First-principles data

PBE+D4 run on stishovite (silica) (space group No. 136), Bi substituting for Si, 1 in 8 (remark: doubtful: the moment doesn't fit the electron count, so bands are partly filled on this k-mesh) finished: computed widest band gap in the vicinity of the Fermi level = 2.033 eV, computed gap between the highest occupied and lowest unoccupied levels = 0.000 eV [observed: undoped SiO2 (P42/mnm): optical gap 8.75 eV (single crystal, 290 K, optical absorption threshold)]
HSE06@PBE run on MoWSe2Te2 (space group No. 187), S substituting for Se, 1 in 8 finished: computed widest band gap in the vicinity of the Fermi level = 0.759 eV, computed gap between the highest occupied and lowest unoccupied levels = 0.759 eV
PBEsol run on AgLiCl2 (space group No. 166), neutral Ag-site vacancy, 28-atom cell finished: computed widest band gap in the vicinity of the Fermi level = 2.873 eV, computed gap between the highest occupied and lowest unoccupied levels = 0.000 eV
r²SCAN run on Zn5MgO6 (space group No. 156), neutral interstitial H atom, 36-atom cell finished: computed widest band gap in the vicinity of the Fermi level = 1.248 eV, computed gap between the highest occupied and lowest unoccupied levels = 0.000 eV
HSE06 run on silicon-XII finished: computed widest band gap in the vicinity of the Fermi level = 0.275 eV, computed gap between the highest occupied and lowest unoccupied levels = 0.275 eV [observed: Si (cubic, Fd-3m): band gap 1.12 eV (298 K)]
r²SCAN run on TiBi2NiS6 (space group No. 146), Ge substituting for Bi (site 2 of 2), 1 in 8 (remark: not the ground state) finished: computed widest band gap in the vicinity of the Fermi level = 0.350 eV, computed gap between the highest occupied and lowest unoccupied levels = 0.042 eV
LDA run on Ti3SrBa2O9 (space group No. 99) finished: computed widest band gap in the vicinity of the Fermi level = 1.734 eV, computed gap between the highest occupied and lowest unoccupied levels = 1.734 eV
LDA run on CdTe (cadmium telluride) (space group No. 119), neutral Cd-site vacancy, under +0.75% of biaxial strain in the (001) plane, 32-atom cell finished: computed widest band gap in the vicinity of the Fermi level = 0.702 eV, computed gap between the highest occupied and lowest unoccupied levels = 0.000 eV [observed: undoped CdTe (phase not stated): band gap 1.5 eV (rounded value)]
vdW-DF-cx run on ordered Mg0.5Zn0.5O (space group No. 156) finished: computed widest band gap in the vicinity of the Fermi level = 1.721 eV, computed gap between the highest occupied and lowest unoccupied levels = 1.721 eV [observed: Mg0.5Zn0.5O (alloy, P63mc): band gap 4.5 eV (film)]
HSE06@PBE run on CaZrO3 (calcium zirconate) (space group No. 156), under +2% of biaxial strain in the (0001) plane (on the ordered crystal's own axes) finished: computed widest band gap in the vicinity of the Fermi level = 5.447 eV, computed gap between the highest occupied and lowest unoccupied levels = 5.447 eV
PBE run on PbNi4Hf4Si3 (space group No. 215) finished: computed widest band gap in the vicinity of the Fermi level = 0.599 eV, computed gap between the highest occupied and lowest unoccupied levels = 0.599 eV
HSE06@PBE run on SnSiO4 (space group P21), neutral O interstitial, 24-atom cell finished: computed widest band gap in the vicinity of the Fermi level = 4.053 eV, computed gap between the highest occupied and lowest unoccupied levels = 4.053 eV
PW91 run on BiSeCl (bismuth selenochloride) (space group No. 62), neutral Se-site vacancy, 24-atom cell finished: computed widest band gap in the vicinity of the Fermi level = 1.525 eV, computed gap between the highest occupied and lowest unoccupied levels = 1.525 eV
PBE0 run on Zn2HgSeTe2 (space group P3m1) finished: computed widest band gap in the vicinity of the Fermi level = 1.312 eV, computed gap between the highest occupied and lowest unoccupied levels = 1.312 eV
r2SCANh run on Zn2MgO3 (space group No. 156) finished: computed widest band gap in the vicinity of the Fermi level = 2.683 eV, computed gap between the highest occupied and lowest unoccupied levels = 2.683 eV [observed: Zn2MgO3 (alloy, P63mc): band gap 3.99 eV (film, optical transmission)]
PBE+D3(BJ) run on GaInSSe (space group No. 187) finished: computed widest band gap in the vicinity of the Fermi level = 0.595 eV, computed gap between the highest occupied and lowest unoccupied levels = 0.595 eV